GLLB-SC run on CaWO4 [I41/a] finished: calculated band gap = 6.3 eV
optB88-vdW run on TaW₂MoS₈ [Pmm2] finished: calculated band gap = 0.0 eV
HSE03 run on hafnium diselenide [Pa3̄] finished: calculated band gap = 0.4 eV [experiment: HfSe2 (P-3m1): band gap = 1.1 eV]
LAK run on Ba₃TaZr₂O₉ [P4/mmm] finished: calculated band gap = 0.0 eV
LDA run on Sc₂Ge₂Te₅ [P3̄m1], +4.5% [11̄00]/[0001] shear strain finished: calculated band gap = 0.7 eV
PBEsol+D3(BJ) run on CsTe₂O₆ [Fd3̄m] finished: calculated band gap = 0.0 eV [experiment: CsTe2O6 (R-3m): band gap = 1.36 eV (powder, diffuse reflectance)]
LDA run on CoVSi₂ [P4/mmm] finished: calculated band gap = 0.0 eV
PBEsol run on AuCu3Ge4 [P2/m], -1.5% uniaxial strain along [100] finished: calculated band gap = 0.0 eV
MS2 run on Sc₂Ti₂O₇ [Fd3̄m], in the Yb₂Ti₂O₇ lattice finished: calculated band gap = 2.7 eV
r²SCAN run on GeSiC₂ [P3m1] finished: calculated band gap = 2.1 eV
GW (G₀W₀@PBE) run on AlSb [F-43m] finished: calculated band gap = 1.8 eV [experiment: band gap = 1.6 eV (sphalerite, 298 K)]
PBEsol run on Hf₂W₂C₃ [R3̄m], +1.5% axial strain in the [0001] direction finished: calculated band gap = 0.0 eV
HSE06@PBE run on In₂AlGaS₆ [P1] finished: calculated band gap = 2.5 eV
rSCAN run on portlandite CaH₂O₂, +0.75% equibiaxial strain in (0001) finished: calculated band gap = 4.8 eV
LDA run on CuGaI₄ [P2/m], at 6 GPa finished: calculated band gap = 0.0 eV
PBE run on Cd₈S₄Se₃Te [Pm], uniaxial strain ∥ [001]: +2%, transverse dimensions constant (remark: doubtful: the gap is so narrow that the bands may be crossed or inverted) finished: calculated band gap = 0.1 eV
HSE06 run on BST50 [Amm2] finished: calculated band gap = 3.5 eV [experiment: Ba0.5Sr0.5TiO3 (alloy, Pm-3m): optical gap = 3.2 eV (film, spin-coated at 8000 rpm on Si, annealed at 850 C, Tauc plot from reflectance)]
GFN1-xTB (tight binding) run on AlB₃N₄ [P4̄3m], uniaxial strain ∥ [111]: +4.5%, transverse dimensions constant finished: calculated band gap = 4.5 eV
LAK run on ScTiN₂ [P4/mmm], ordered P4/mmm structure with 22% unlike-atom pairs finished: calculated band gap = 0.0 eV
PBE0 run on SnSSe [P3m1] finished: calculated band gap = 1.6 eV [experiment: SnSSe (alloy, P-3m1): band gap = 1.59 eV (nanostructure, diffuse reflectance)]
PBEsol run on HfW₃C₂ [P6₃/mmc], -1% equibiaxial strain in (0001) finished: calculated band gap = 0.0 eV
r²SCAN run on NbZrC₂ [P4/mmm] finished: calculated band gap = 0.0 eV
PBE0 run on Ge₂SiC [P6̄m2], at 4 GPa finished: calculated band gap = 0.0 eV
PBEsol run on Zr₂S₃Se, 2D slab finished: calculated band gap = 0.6 eV